DFT results

Au1 Li1 S1 (Cmcm) | vdW-DF3-opt2 | volume: 19.5 Å³/atom [expt.: Au1 Li1 S1 (Fddd): volume = 18.69 Å³/atom (153 K, diffraction)]